Calculated properties

CdMgZn2Se2S2 (Cmm2) (1 + 1 superlattice) was studied in PET-MAD-S 1.6 (machine-learned potential), where its G_H equals 23.63 GPa, its polycrystalline Young's modulus (Hill) equals 62.66 GPa, its highest Γ-point phonon frequency of the simulation cell equals 337.3 1/cm, its Poisson's ratio (Voigt–Reuss–Hill average) equals 0.326, its speed of sound (longitudinal, polycrystalline) equals 4.582 km/s and its S-wave velocity of the polycrystalline material equals 2.328 km/s.
AlSb (aluminum antimonide) was studied in DFT (PBE), where its G_H equals 28.75 GPa, its polycrystalline Young's modulus (Hill) equals 72.26 GPa, its elastic stiffness c11 equals 76.50 GPa, its elastic stiffness c12 equals 35.96 GPa, its elastic stiffness c44 equals 36.35 GPa and its Poisson's ratio (Voigt–Reuss–Hill average) equals 0.257. In experiments on it, the shear modulus is 31.9 GPa, the Young's modulus is 83 GPa (polycrystal, 298 K), the C11 is 89.4 GPa (cubic ZnS structure), the C12 is 44.3 GPa (300 K), the C44 is 40.76 GPa (zinc blende, 300 K) and the Poisson's ratio is 0.268 (isotropic average of measured elastic constants).
MgZnSi2S6 (P1) (1 + 1 superlattice) was studied in DFT (PBEsol), where its G_H equals 18.00 GPa, its polycrystalline Young's modulus (Hill) equals 45.40 GPa, its highest Γ-point phonon frequency of the simulation cell equals 610.4 1/cm, its Poisson's ratio (Voigt–Reuss–Hill average) equals 0.262, its speed of sound (longitudinal, polycrystalline) equals 4.598 km/s and its S-wave velocity of the polycrystalline material equals 2.613 km/s.
MgInNb6 (P-4m2) (2 + 2 superlattice) was studied in PET-MAD-S 1.6 (machine-learned potential), where its G_H equals 8.65 GPa and its polycrystalline Young's modulus (Hill) equals 25.39 GPa.
MnFeNi (I4mm) was studied in MEAM (force field), where its G_H equals 53.94 GPa, its polycrystalline Young's modulus (Hill) equals 145.6 GPa, its elastic stiffness c11 equals 263.9 GPa, its elastic stiffness c12 equals 83.65 GPa, its elastic stiffness c13 equals 136.4 GPa and its elastic stiffness c33 equals 210.9 GPa. Experiment gives MnFeNi (alloy, Fm-3m) a shear modulus of 76.1 GPa (293 K).
HfCoNi (Imma) (1 + 1 superlattice) was studied in PET-OMat-S (machine-learned potential), where its G_H equals 73.39 GPa, its polycrystalline Young's modulus (Hill) equals 192.9 GPa, its highest Γ-point phonon frequency of the simulation cell equals 334.6 1/cm, its Poisson's ratio (Voigt–Reuss–Hill average) equals 0.314, its speed of sound (longitudinal, polycrystalline) equals 4.740 km/s and its S-wave velocity of the polycrystalline material equals 2.466 km/s.
Within SevenNet-0 (machine-learned potential), Mg2ZnCuO4 (P-6m2) (1 + 1 superlattice) is found to have a G_H of 33.08 GPa, a polycrystalline Young's modulus (Hill) of 91.59 GPa, an elastic stiffness c11 of 153.6 GPa, an elastic stiffness c12 of 130.4 GPa, an elastic stiffness c13 of 101.1 GPa and an elastic stiffness c33 of 218.8 GPa.
Within PET-OMat-S (machine-learned potential), TaWN (P3m1) (3 + 3 superlattice) is found to have a G_H of 53.59 GPa and a polycrystalline Young's modulus (Hill) of 151.2 GPa.
GeZrO4 (Pc) was studied in SevenNet-l3i5 (machine-learned potential), where its G_H equals 81.34 GPa, its polycrystalline Young's modulus (Hill) equals 213.0 GPa, its highest Γ-point phonon frequency of the simulation cell equals 744.9 1/cm, its Poisson's ratio (Voigt–Reuss–Hill average) equals 0.309, its speed of sound (longitudinal, polycrystalline) equals 7.168 km/s and its S-wave velocity of the polycrystalline material equals 3.768 km/s.
Within MACE-MPA-0 (machine-learned potential), Sc2TaNbO8 (P-1) (2 + 2 superlattice) is found to have a G_H of 65.11 GPa, a polycrystalline Young's modulus (Hill) of 172.2 GPa, a Poisson's ratio (Voigt–Reuss–Hill average) of 0.323, a speed of sound (longitudinal, polycrystalline) of 6.625 km/s, a S-wave velocity of the polycrystalline material of 3.391 km/s and a Debye temperature from elastic wave velocities of 493.8 K.
Within PET-OMat-S (machine-learned potential), Ag2Cu2NiPdSn2 (Pm) (1 + 1 superlattice) is found to have a G_H of 25.88 GPa, a polycrystalline Young's modulus (Hill) of 71.88 GPa, a highest Γ-point phonon frequency of the simulation cell of 189.1 1/cm, a Poisson's ratio (Voigt–Reuss–Hill average) of 0.389, a speed of sound (longitudinal, polycrystalline) of 3.842 km/s and a S-wave velocity of the polycrystalline material of 1.640 km/s.
Within PET-OMAD-S+D3(BJ) (machine-learned potential), K4BrClI2 (Cm) (1 + 1 superlattice) is found to have a G_H of 7.87 GPa, a polycrystalline Young's modulus (Hill) of 20.42 GPa and a highest Γ-point phonon frequency of the simulation cell of 151.2 1/cm.
Within MACE-MPA-0 (machine-learned potential), Ba3SrSb2 (Immm) is found to have a G_H of 12.83 GPa, a polycrystalline Young's modulus (Hill) of 32.50 GPa and a highest Γ-point phonon frequency of the simulation cell of 107.6 1/cm.
CoPdPtNi2 (Pc) (2 + 2 superlattice) was studied in EAM (force field), where its G_H equals 57.57 GPa, its polycrystalline Young's modulus (Hill) equals 156.9 GPa, its Poisson's ratio (Voigt–Reuss–Hill average) equals 0.363, its speed of sound (longitudinal, polycrystalline) equals 4.596 km/s, its S-wave velocity of the polycrystalline material equals 2.134 km/s and its Debye temperature from elastic wave velocities equals 307.9 K.
Within PET-MAD-S 1.6 (machine-learned potential), Al3Ga3P2As2Sb2 (Pc) (2 + 2 superlattice) is found to have a G_H of 37.76 GPa and a polycrystalline Young's modulus (Hill) of 94.58 GPa.
Within DFT (PBE), BaAgBi (P6_3/mmc) is found to have a G_H of 21.49 GPa, a polycrystalline Young's modulus (Hill) of 53.24 GPa, an elastic stiffness c11 of 79.50 GPa, an elastic stiffness c12 of 29.06 GPa, an elastic stiffness c13 of 16.58 GPa and an elastic stiffness c33 of 42.02 GPa.